Calculated properties

Compound  Symmetry  System  Functional  Remark  Result  experimental value
CoNi3Si2  P2_1/m  under biaxial strain of +2.4% in the (001) plane  PBE  -  density of states within about 0.4 eV of the Fermi level 0.536 states/eV per atom  -
MgZnO2  R-3m  -  PBE  -  energy relative to the R3m structure 26.91 meV/atom  -
stishovite (SiO2)  P4_2/mnm  -  PBEsol+D3(BJ)  doubtful: it includes the strain energy of another functional's geometry  formation energy -2.81 eV/atom  formation enthalpy = -874.4 kJ/mol (stishovite, 298 K)
MgHgCl2Br2  Cm  -  LDA  doubtful: it includes the strain energy of another functional's geometry  formation energy -1.35 eV/atom  -
Pb3Sn2S5  C2/m  -  HSE06  -  computed band gap 0.29 eV  -
SiC  P3m1  -  PET-MAD-S 1.6 (machine-learned potential)  -  volume 10.4 Å³/atom  SiC (R3m): volume = 10.35 Å³/atom (diffraction)
ZnGeSi2P4  I-4  -  RPBE  doubtful: it includes the strain energy of another functional's geometry  formation energy -0.04 eV/atom  -
BaPbAsBr  Pmm2  with the lattice vectors of BaPbAsI  PBE  -  computed band gap 0.17 eV  -
ScInO3  Pm-3m  -  revPBE  -  formation energy -1.76 eV/atom  -
MoRuN  I-4m2  -  optB88-vdW  -  density of states within about 0.2 eV of the Fermi level 0.836 states/eV per atom  -
In3GaN4  Pm  -  r²SCAN+D4  -  volume 14.4 Å³/atom  -
fcc Ir  Fm-3m  -  r²SCAN+rVV10  -  density of states within about 0.2 eV of the Fermi level 0.874 states/eV per atom; mean Fermi velocity 8.233 10⁵ m/s; shear modulus (Hill average) 243.0 GPa; Young's modulus (Hill average) 603.2 GPa; elastic constant C11 645.2 GPa; elastic constant C12 259.9 GPa  shear modulus = 217 GPa, Young's modulus = 515 GPa (fcc), C11 = 580 GPa (single crystal, 300 K), C12 = 242 GPa (single crystal, 300 K)